DFT results

According to optPBE-vdW, monoclinic Br1 Cl1 H2 O2 Rb4 (space group No. 6) has a volume per atom of 25.8 Å³/atom. According to GGA-PBEsol, monoclinic ordered Sc₀.₅Al₀.₅N (space group No. 12) (under uniaxial strain of +1% in the [100] direction) has a strain energy of 1.336 meV atom⁻¹ and a uniaxial normal stress (compression negative) of 4.551 GPa. At the GGA-PBEsol level, orthorhombic TiMo₂ intermetallic (space group No. 63) shows a volume per atom of 15.3 Å³/atom. According to GGA-PBEsol, cubic calcium zirconium selenide (Ca₆ZrSe₈) (space group No. 225) (under biaxial strain of -2.4% in the (111) plane) has a calculated E_g (direct) of 1.348 eV. At the PET-OMat-S (machine-learned potential) level, tetragonal ScRuGa₅ intermetallic (space group No. 123) shows an elastic constant C44 of 55.41 GPa, a Poisson's ratio ν_H in the Hill approximation of 0.299, a longitudinal sound velocity v_l (polycrystalline) of 4.667 km s⁻¹, an aggregate shear-wave velocity V_S of 2.499 km s⁻¹ and a Debye temperature Θ_D from the average sound velocity of 320.5 K. According to GGA-PBEsol, tetragonal AuAg₂Zn intermetallic (space group No. 123) has a density of electronic states g(E) within roughly 0.2 eV on either side of the Fermi level of 0.284 states/eV per atom, an average v_F of 10.73 10⁵ m/s, a Hill shear modulus of 32.85 GPa, an E_VRH of 90.93 GPa, an elastic constant C11 of 152.9 GPa and an elastic constant C12 of 121.8 GPa. According to GGA-PBEsol, hexagonal ordered Zr₀.₅Ti₀.₅B₂ (space group No. 191) (remark: doubtful: two programs disagree under PBEsol) has a c-axis electron-phonon resistivity at room temperature of 7.524 μΩ cm. According to r2SCAN meta-GGA, NaRb2TlI6 (space group R-3) has an electron effective mass of 0.54 m_0. At the r2SCAN+D3(BJ) level, Mo2O2BrCl7 (space group P1) (remark: doubtful) shows a harmonic average of the effective mass of holes over crystal directions of 7.733 m_0. At the evGW0@PBEsol level, Sr3Sc2O5Te (space group P4/mmm) shows a strong-absorption edge at α = 10 × 10⁴ cm⁻¹ of 4.860 eV, a 589 nm reflectivity of 13.32 %, a refractive index at 589 nm of 2.149, an extinction coefficient at 589 nm of 0.000, a refractive index at 193 nm of 2.376 and an extinction coefficient at 193 nm of 1.179. According to r2SCAN meta-GGA, Mg2AuAg (space group P4/mmm) has an intrinsic resistivity at 300 K of 5.0 μΩ cm. According to GGA-PBEsol, monoclinic O2 S3 Sb2 Sr2 (space group No. 12) (under biaxial strain of -1.2% in the (001) plane) has a calculated E_g (direct) of 1.146 eV. In experiments on unstrained O2 S3 Sb2 Sr2 (P21/c), the band gap is 2.44 eV (powder, diffuse reflectance). At the DFT-LDA level, rhombohedral As1 Bi3 S6 (space group No. 160) shows a formation energy of -0.32 eV atom⁻¹. At the HSE06 hybrid DFT level, tetragonal cesium indium fluoride (Cs₄InF₅) (space group No. 79) shows an electron effective mass of 0.91 m_0. According to PET-OMat-S (machine-learned potential), hexagonal titanium ruthenium aluminum carbide (Ti₄RuAlC₂) (space group No. 187) has an elastic constant C44 of 39.15 GPa, a Poisson's ratio ν_H in the Hill approximation of 0.314, a longitudinal sound velocity v_l (polycrystalline) of 6.872 km s⁻¹, an aggregate shear-wave velocity V_S of 3.579 km s⁻¹ and a Debye temperature Θ_D from the average sound velocity of 502.4 K. According to DFT-LDA, rhombohedral ordered Mg₀.₇₅Cd₀.₂₅S (space group No. 166) (cell parameters taken from Mg₃ZnS₄) has a calculated E_g (direct) of 2.153 eV.